Simulation summary

1. CuScAsCl (R3m): PBE+D3(BJ) computed energy band gap 0.0 eV
2. Sn2Ge3S2Te3 (Cm): PBEsol formation enthalpy -0.2 eV/atom
3. TiSiN₂O (Cc), (010) slab, 5.8 Å thick layer: TPSS computed energy band gap 2.0 eV
4. θ-Al₂Cu, (101) slab, 7.5 Å thick layer: PBEsol vacuum work function 4.5 eV
5. millerite (NiS), neutral Ni antisite on the S site (NiS), 30-atom supercell: PBE density of states N(E) averaged over approximately EF ± 0.4 eV 0.591 states/eV per atom
6. NaCl-type TlBr, (110) slab, 18.6 Å thick layer: PBEsol electron affinity χ 3.1 eV
7. FeCoNi (P3m1), neutral Ni-on-Fe antisite, under +1.5% of biaxial strain in the (0001) plane, 27-atom cell, from the pure elements: PBE defect formation enthalpy ΔHf -0.3 eV
8. Al2Se3 (Cc), neutral He interstitial, 30-atom cell, Se-rich: r2SCAN defect formation enthalpy ΔHf 0.6 eV
9. W2MoGeSi5 (Cm), neutral Si vacancy (next to 1 Ge, 1 Mo, 4 Si and 4 W), 27-atom cell: PBE density of states N(E) averaged over approximately EF ± 0.4 eV 0.361 states/eV per atom
10. TiTaO₄ (I4₁md): r2SCAN density of states N(E) averaged over approximately EF ± 0.4 eV 0.296 states/eV per atom, spin polarization near the Fermi level 75.96 %, max. atomic spin moment ms 0.597 Bohr magnetons
11. GaAlAsSb (Cm): PBE conduction-band effective mass 0.05 m₀
12. In₂Ga₃N₅ (R3m), neutral Ga antisite on the In site (GaIn) (site 1 of 2), 30 atoms per supercell, pure elements as reference: PBEsol defect formation enthalpy ΔHf -1.5 eV
13. Ni₃Sn (Pmmn): r2SCAN (remark: doubtful) density of states N(E) averaged over approximately EF ± 0.2 eV 0.611 states/eV per atom
14. SnGeF₄ (P2₁): SevenNet-l3i5 (machine-learned potential) (remark: doubtful: it includes the strain energy of another functional's geometry) formation enthalpy -2.2 eV/atom
15. Cu₂GaAl₂ (P3m1): PBEsol cell parameter a 4.119 Å, unit-cell edge length c 4.994 Å, crystal density 5.674 g cm⁻³, mean nearest-neighbour distance 2.464 Å, minimum nearest-neighbour distance 2.453 Å
16. In₃P₂As (Imm2), (100) slab, 6.3 Å thick layer: PBE0 electron affinity χ 4.0 eV
17. GeSi₅ (P3m1), (11-20) slab, slab thickness 7.8 Å, H-passivated: PW91 electron affinity χ 3.5 eV
18. PdNiSi2 (P21), (001) surface, 13.9 Å film: r2SCAN vacuum work function 4.7 eV
19. IrCoSi₂ (P2₁), neutral Si antisite on the Co site (SiCo), 32-atom supercell: PBEsol average nearest-neighbor outward relaxation at the defect site 0.036 Å, maximum host-atom displacement 0.301 Å
20. Ca₂GaSn (Amm2): PBEsol cell parameter a 4.312 Å, unit-cell parameter b 4.533 Å, unit-cell edge length c 11.27 Å
21. BaSrCuO₃ (Imm2), (010) slab, 4.0 Å thick layer: PBE density of states N(E) averaged over approximately EF ± 0.2 eV 0.739 states/eV per atom
22. CuPt-ordered InAlP₂ (R3m), (11-20) slab, 10.0 Å thick layer: r2SCAN valence band maximum below the vacuum level 5.7 eV
23. GaAs, (10-10)-oriented slab, thickness ~10 Å, P replacing the outermost As atoms: PBEsol mean nearest-neighbour distance 2.376 Å, thickness d from the bottommost to the topmost atom 8.207 Å, nearest-neighbor distance between a substituted site and the rest of the film 2.263 Å
24. SnSi3C2Ge2 (R3m), neutral Ge vacancy (3-fold site), 32-atom cell: PBEsol average nearest-neighbor outward relaxation at the defect site -0.468 Å, maximum host-atom displacement 0.491 Å
25. Ga₂NP (P3m1), S replacing N (SN), -2% equibiaxial strain parallel to (0001), S doping level 11.1%: PBE cell parameter a 3.484 Å, unit-cell edge length c 6.015 Å, mean distance between the dopant and its 4 nearest neighbours 2.418 Å, lattice volume change on a per-atom basis 1.006 %
26. Li₄Al₃GaC₄ (P-43m): PET-OMAD-S (machine-learned potential) cell volume per atom 10 Å^3/atom
27. Sb₄Se₃Te₃ (P-1), Pb replacing Sb (PbSb) (site 1 of 2), sublattice concentration 1/12: rVV10 cell parameter a 4.262 Å, unit-cell parameter b 7.368 Å, unit-cell edge length c 10.28 Å, mean distance between the dopant and its 6 nearest neighbours 3.179 Å, lattice volume change on a per-atom basis 0.292 %
28. TiNbGe₄ (F222), (110) slab, 8.7 Å thick layer: SevenNet-0 (machine-learned potential) surface energy 1.1 J/m^2
29. Au₂CuSn₃ (P-3m1), (10-10) slab, 11.1 Å thick layer: r2SCAN density of states N(E) averaged over approximately EF ± 0.2 eV 0.441 states/eV per atom
30. MgO, (110) slab, 18.0 Å thick layer: LAK electron affinity χ 2.4 eV; vs expt.: MgO (Fm-3m): electron affinity = 1 eV
31. LaSH (P4/nmm), (100) slab, 12.2 Å thick layer: HSE06@PBE electron affinity χ 2.6 eV
32. wurtzite InP (P6₃mc): PBE cell volume per atom 26 Å^3/atom; vs expt.: InP (F-43m): volume = 25.03 Å³/atom (diffraction)